First-principles data

trigonal Ni6N (P-31m) was studied in GGA-PBEsol, where its volume equals 9.9 Å³/atom.
alpha-magnesium pyrovanadate (-3% [010] uniaxial strain) was studied in PET-OMAD-S (machine-learned potential), where its volume equals 11.6 Å³/atom. As measured, unstrained Mg2V2O7 (P21/c) has a volume of 11.74 Å³/atom (diffraction).
rhombohedral Sc2Fe17 (R-3m) was studied in GGA-PBEsol, where its volume equals 11.9 Å³/atom.
Within MS-B86bl, SiGe (P-4m2) is found to have a volume of 21.5 Å³/atom.
Within HISS, tetragonal CoIn6 (P4/mmm) (-2% [100] uniaxial strain) is found to have a volume of 22.5 Å³/atom.
tetragonal Mn2RuGa (P4/mmm) (at 4 GPa) was studied in MACE-MPA-0 (machine-learned potential) (remark: doubtful: it relaxed to a cell whose proportions differ from the given one's by over 8%), where its volume equals 13.3 Å³/atom.
rhombohedral K3Ag3SbAs (R3m) (at 6 GPa) was studied in r²SCAN, where its volume equals 24.9 Å³/atom.
Within r²SCAN+rVV10, triclinic ZrSnPt2Se8 (P1) ((001)-plane biaxial strain: -1%) is found to have a volume of 23.6 Å³/atom.
Within GGA-PBEsol, rhombohedral Nb5Ga2C3 (R-3m) is found to have a volume of 13.5 Å³/atom.
rhombohedral lanthanum yttrium oxide (LaYO3) (R-3) ((11-20)-plane biaxial strain: +0.75%) was studied in HSE, where its volume equals 16.1 Å³/atom.
Within GGA-PBEsol, monoclinic CoNiSi2 (P21) is found to have a volume of 10.8 Å³/atom.
rhombohedral Ti3O (R32) (at 2 GPa) was studied in GGA-PBEsol, where its volume equals 13.1 Å³/atom. Experimentally, Ti3O (P-31c) at ambient pressure has a volume of 13.72 Å³/atom (diffraction).